MS0 gives the (010) surface of Ag2HgGeSe3Te (Cm) (12.6 Å thin film) a theoretical band gap of 0.77 eV.
PBEsol gives a neutral hydrogen interstitial in Zr4GaSb (P4/mcc) (24-atom supercell, elemental reference states) a defect formation energy of -0.86 eV.
r2SCAN+SOC gives the (11-20) surface of BaMgCu2 (R-3m) (6.8 Å thin film) a surface energy of 0.72 J/m2.
HISS+SOC gives a two-dimensional structure of Ag2TeI6 (P-31m) (1L nanosheet) a theoretical smallest direct gap of 2.248 eV.
PBEsol gives B1 aluminium nitride a shear modulus (Hill average) of 229.0 GPa, a Young's modulus (Hill average) of 532.7 GPa, an elastic constant C11 of 456.1 GPa, an elastic constant C12 of 167.4 GPa, an elastic constant C44 of 312.0 GPa and a Poisson's ratio (Hill average) of 0.163. As measured, AlN (P63mc) has a shear modulus of 130 GPa (polycrystal, ultrasonic), a Young's modulus of 350 GPa (typical value) and a Poisson's ratio of 0.25 (ceramic, hot-pressed).
HSE06 gives the (010) surface of KCN (potassium cyanide) (Cc) (4.4 Å thin film) a theoretical band gap of 7.03 eV.
r2SCAN+SOC gives the (101) surface of Nb4VIr5 (P4/mmm) (11.2 Å film) a work function of 4.24 eV.
MACE-MPA-0 (machine-learned potential) predicts that tin on the indium site in InGa3Al2As6 (P1) (1/4 substitution) has a substitution energy of 0.43 eV.
LDA predicts that PdPt3Te5Se3 (R3) (remark: doubtful: differences from other cells or methods may come from unequal k-meshes, smearings or other settings) has a shear modulus (Hill average) of 34.11 GPa and a Young's modulus (Hill average) of 93.18 GPa.
HSE06 gives Se substituting for Cu in spinel GeCu2O4 (I41/amd) (1 in 8) (remark: not the ground state) a theoretical widest gap near the Fermi level of 2.030 eV, a theoretical gap between filled and empty levels of 2.030 eV and a largest spin moment on one atom of 0.761 μB.
MACE-MPA-0 (machine-learned potential) gives Cu2Sb3 (R-3c) a volume of 22.2 Å³/atom.
PBEsol gives cadmium on the nickel site in wolframite-type nickel(II) molybdate (1/4 substitution) (remark: not the ground state) a net spin moment of the cell of 6 μB and a largest spin moment on one atom of 1.503 μB.
r2SCAN predicts that N substituting for C in V4AgGaC2 (P-6m2) (1 in 8) has a density of states within about 0.4 eV of the Fermi level of 0.592 states/eV per atom.
PBEsol+SOC predicts that the (001) surface of GdLuO3 (Pnma) (8.4 Å thin film) has a net moment of 1.39 μB/atom.
HSE06 gives a neutral silicon-on-nickel antisite in CoNi3Si4 (R3) (calculated in a cell of 32 atoms) a density of states within about 0.4 eV of the Fermi level of 0.265 states/eV per atom.
PBEsol predicts that Y8InSe4 (I4/m) has a density of states within about 0.4 eV of the Fermi level of 0.692 states/eV per atom, a shear modulus (Hill average) of 32.77 GPa, a Young's modulus (Hill average) of 84.21 GPa, an elastic constant C11 of 108.0 GPa, an elastic constant C12 of 38.61 GPa and an elastic constant C13 of 46.11 GPa.
r2SCAN+rVV10 predicts that tungsten on the tantalum site (next to 12 Co and 4 Ta) in TiTa3Co8 (P-4m2) (1/6 substitution) (remark: doubtful: it includes the strain energy of another functional's geometry) has a substitution energy of 0.48 eV.
PET-MAD-S 1.6 (machine-learned potential) predicts that KHBr2 (I4/mcm) has a volume of 27.7 Å³/atom.
r2SCAN+rVV10 predicts that the (111) surface of VCr (Fd-3m) (16.6 Å thin film) has a surface energy of 3.77 J/m2.
r2SCAN+D3(BJ) predicts that the (110) surface of CaSc4Ga5 (P4/mmm) (9.5 Å film) has a density of states within about 0.2 eV of the Fermi level of 0.543 states/eV per atom.
PBEsol gives the (11-20) surface of Al2BPAs2 (P3m1) (7.5 Å thin film) an electron affinity of 4.48 eV.
HSE06+D3 predicts that TiSnPtS4Se2 (Cm) has a volume of 21.5 Å³/atom.
r2SCAN+D3(BJ) predicts that a neutral N-on-C antisite in Ti5NbCN5 (P3m1) (48-atom cell) has a density of states within about 0.4 eV of the Fermi level of 0.373 states/eV per atom.
rev-vdW-DF2 predicts that a two-dimensional structure of MnAlTe4 (P2/m) (2 layers thick) has a work function of 5.26 eV.
PBEsol gives aluminum on the platinum site (site 2 of 4) in Pt9Sn2Sb (P4/mmm) (1/18 substitution) a density of states within about 0.4 eV of the Fermi level of 0.489 states/eV per atom.
PET-OMat-S (machine-learned potential) predicts that the (110) surface of Li4UO5 (I4/m) (9.5 Å thin film) has a surface energy of 0.45 J/m2.
PBEsol+SOC predicts that La2AsTe (R-3m) has a density of states within about 0.2 eV of the Fermi level of 0.462 states/eV per atom and a mean Fermi velocity of 5.168 10⁵ m/s.
PET-OMAD-S (machine-learned potential) gives the (110) surface of CaRu2Ga3 (Cmcm) (6.0 Å thin film) a surface energy of 1.37 J/m2.
PBEsol gives Ba2Ga3Si (P-6m2) an elastic constant C33 of 78.56 GPa, an elastic constant C44 of 33.62 GPa, a Poisson's ratio (Hill average) of 0.210, a longitudinal speed of sound in a polycrystal of 4.139 km/s, a transverse speed of sound in a polycrystal of 2.506 km/s and an elastic Debye temperature of 275.3 K.
optPBE-vdW gives Sc4FeTe (C2/c) a density of states within about 0.4 eV of the Fermi level of 0.935 states/eV per atom.
PBEsol+SOC gives the (001) surface of ZrFe4Si2 (P4_2/mnm) (3.7 Å thin film) (remark: doubtful: it includes the strain energy of another functional's geometry) a surface energy of 2.63 J/m2.
vdW-DF3-opt2 predicts that the (110) surface of SrPbSe2 (P4/mmm) (9.2 Å thin film) (remark: doubtful: it includes the strain energy of another functional's geometry) has a surface energy of 0.38 J/m2.